With SevenNet-l3i5 (machine-learned potential), we obtain for NaAlSnS4 (I-4) a lowest zone-center optical phonon frequency (negative if imaginary) of 83.68 cm-1.
Calculations on BVO4 (I-4) with DFT-PBEsol yield a formation energy of -2.4 eV per atom.
With SG4, we obtain for cubic NbMnCoGa (F-43m, no. 216) an electronic density of states near the Fermi level (within about 0.4 eV) of 0.581 states/eV per atom.
Calculations on L11 PtCu (R-3m, no. 166) ((11-20)-plane biaxial strain: +4.5%) with SCAN yield a theoretical bandgap of 0.0 eV.
With optB86b-vdW, we obtain for rhombohedral SnGeBi2Te5 (R3m, no. 160) a mean atomic volume of 33 Å³/atom.
Calculations on tetragonal VNi2Pd (P4/mmm, no. 123) with r2SCAN+rVV10 yield a mean atomic volume of 12 Å³/atom.
With DFT-PBEsol, we obtain for tetragonal K2Ca2BiAs (P4mm, no. 99) a GH of 10.14 GPa, a polycrystalline Young's modulus (Hill) of 26.04 GPa, an elastic modulus C11 of 41.37 GPa, an elastic modulus C12 of 3.77 GPa and an elastic modulus C13 of 14.47 GPa.
With hybrid DFT (HSE06), we obtain for tetragonal Rb2SeI4 (I4/mmm, no. 139) a bulk elastic modulus of 7 GPa.
Calculations on Ti2Mg (C2/m) with MS-B86bl (remark: doubtful: the average over energy may be far from the value at the Fermi level itself, and can even change the other way) yield an electronic density of states near the Fermi level (within about 0.4 eV) of 0.738 states/eV per atom.
Calculations on Cd3Hg2Te5 (R3m) with rMGGAC yield an orientationally averaged effective hole mass (harmonic average) of 0.246 m0.
With vdW-DF3-opt1, we obtain for cubic titanium (Ti) (Im-3m, no. 229) a mean atomic volume of 17 Å³/atom. Measurements on Ti (Im-3m) find a volume of 17.68 Å³/atom (298 K, diffraction).
With PET-OMat-S (machine-learned potential), we obtain for LiHSe (Amm2) (remark: doubtful: it includes the strain energy of another functional's geometry) a formation energy of -0.6 eV per atom.
Calculations on tetragonal MoZrCrRu (P4mm, no. 99) with OFR2 yield a mean atomic volume of 15 Å³/atom.
With DFT (r2SCAN), we obtain for HfIr2Cu (I4/mmm) an electronic density of states near the Fermi level (within about 0.2 eV) of 0.714 states/eV per atom, a mean Fermi velocity ⟨vF⟩ of 4.086 10⁵ m/s, a directionally averaged bare plasma frequency of 5.122 eV, an in-plane Drude plasma frequency of 5.409 eV, a free-carrier plasma energy in the c direction of 4.495 eV and a directionally averaged resistivity–mean free path product of 9.723 10⁻¹⁶ Ω m².
With DFT-PBEsol, we obtain for cubic PdAg3N (Pm-3m, no. 221) an electronic density of states near the Fermi level (within about 0.2 eV) of 0.143 states/eV per atom, a GH of 45.41 GPa, a polycrystalline Young's modulus (Hill) of 122.7 GPa, an elastic modulus C11 of 237.5 GPa, an elastic modulus C12 of 87.28 GPa and an elastic modulus C44 of 32.02 GPa.
Calculations on V4NiGaC2 (P-6m2) with HSE12s yield a theoretical bandgap of 0.0 eV.